First-principles data

Al₂₄Ti₇Sb [P4/mmm] was studied in r2SCAN, where its formation energy per atom equals -0.31 eV atom⁻¹. Mg₆YCa [Amm2] was studied in r2SCAN, where its formation energy per atom equals -0.06 eV atom⁻¹. epsilon-SnAg₃ was studied in PBEsol, where its formation energy per atom equals -0.05 eV atom⁻¹. In the lab, it shows a formation enthalpy of -18.8 kJ/mol (extrapolated from measurements at 327 to 427 K, at 298 K, by electromotive force measurements). Within r²SCAN+rVV10, Sc2Te3 [Fddd] (no spin) is found to have a formation energy per atom of -1.44 eV atom⁻¹. Within r²SCANh, Zn8Ti7VN16 [P1] is found to have a formation energy per atom of -1.05 eV atom⁻¹. Within HSE06, Ti₃Ba₃O₈ [C2/m] is found to have a formation energy per atom of -3.07 eV atom⁻¹. Within r2SCAN, AlB2-type calcium disilicide is found to have a formation energy per atom of -0.34 eV atom⁻¹. In experiments on CaSi2 (R-3m), the formation enthalpy is -151.04 kJ/mol. SrLa4Si3O13 [P63] was studied in r2SCAN, where its formation energy per atom equals -3.56 eV atom⁻¹. Within r2SCAN, 6H-AlCaSi [P6₃/mmc] is found to have a formation energy per atom of -0.44 eV atom⁻¹. Ni₂MgSb [Fm3̄m] was studied in r2SCAN, where its formation energy per atom equals -0.20 eV atom⁻¹. Within r2SCAN, In₂CaGeN₄ [I4̄2m] is found to have a formation energy per atom of -0.41 eV atom⁻¹. Within r2SCAN, Mg2Ru5B4 [Pbam] is found to have a formation energy per atom of -0.39 eV atom⁻¹. Cd₂AgTlSe₄ [Cm] was studied in r2SCAN, where its formation energy per atom equals -0.49 eV atom⁻¹. ZrSrP₂ [R3̄m] was studied in r²SCAN+rVV10, where its formation energy per atom equals -1.44 eV atom⁻¹. MAX-phase GaMo₂C was studied in revTPSS, where its formation energy per atom equals -0.19 eV atom⁻¹. Within r2SCAN, La₃AsN₂ [Pmmn] is found to have a formation energy per atom of -1.58 eV atom⁻¹. Within HSE06, calcium tungsten oxide [P2/c] is found to have a formation energy per atom of -2.64 eV atom⁻¹. Experiment gives CaWO4 (I41/a) a formation enthalpy of -387 kcal/mol, or -2.8 eV/atom (298 K). Zn₃Dy₅ [P4/mmm] was studied in r2SCAN, where its formation energy per atom equals -0.29 eV atom⁻¹. Cu18Sc17TiO36 [P-3m1] was studied in r²SCANh, where its formation energy per atom equals -2.62 eV atom⁻¹. CoAl2O4 [Fd-3m] was studied in r2SCAN, where its formation energy per atom equals -2.74 eV atom⁻¹. When it is measured, the formation enthalpy is -1948.9 kJ/mol (298 K). Within r²SCAN+rVV10, Y₃SbTe₂ [I4/mmm] is found to have a formation energy per atom of -1.53 eV atom⁻¹. MgIr6Al5 [Immm] was studied in r2SCAN, where its formation energy per atom equals -0.99 eV atom⁻¹. MoGa₁₆Bi₈S₃₁ [P1] was studied in r²SCANh, where its formation energy per atom equals -0.64 eV atom⁻¹. Within r²SCAN+rVV10, InEu₃O [Pm3̄m] is found to have a formation energy per atom of -1.57 eV atom⁻¹. Within r²SCAN+rVV10, Nb₂Se [P4/nmm] is found to have a formation energy per atom of -0.63 eV atom⁻¹. Within r2SCAN, FeNi2 [I41/amd] is found to have a formation energy per atom of -0.11 eV atom⁻¹. Within r2SCAN, magnesium metaborate [Pbcn] is found to have a formation energy per atom of -2.69 eV atom⁻¹. Within r2SCAN, Ga₃Co₈Fe₄Ge [R3̄m] is found to have a formation energy per atom of -0.25 eV atom⁻¹. WSn₂O₅ [P2₁/c] was studied in r²SCAN+rVV10, where its formation energy per atom equals -1.89 eV atom⁻¹. Within r2SCAN, MgCr2S4 [Fd-3m] is found to have a formation energy per atom of -1.26 eV atom⁻¹. Within r²SCAN+D4, α-zirconium(IV) molybdate is found to have a formation energy per atom of -2.56 eV atom⁻¹. chalcopyrite lithium indium ditelluride was studied in r²SCAN+rVV10, where its formation energy per atom equals -0.75 eV atom⁻¹.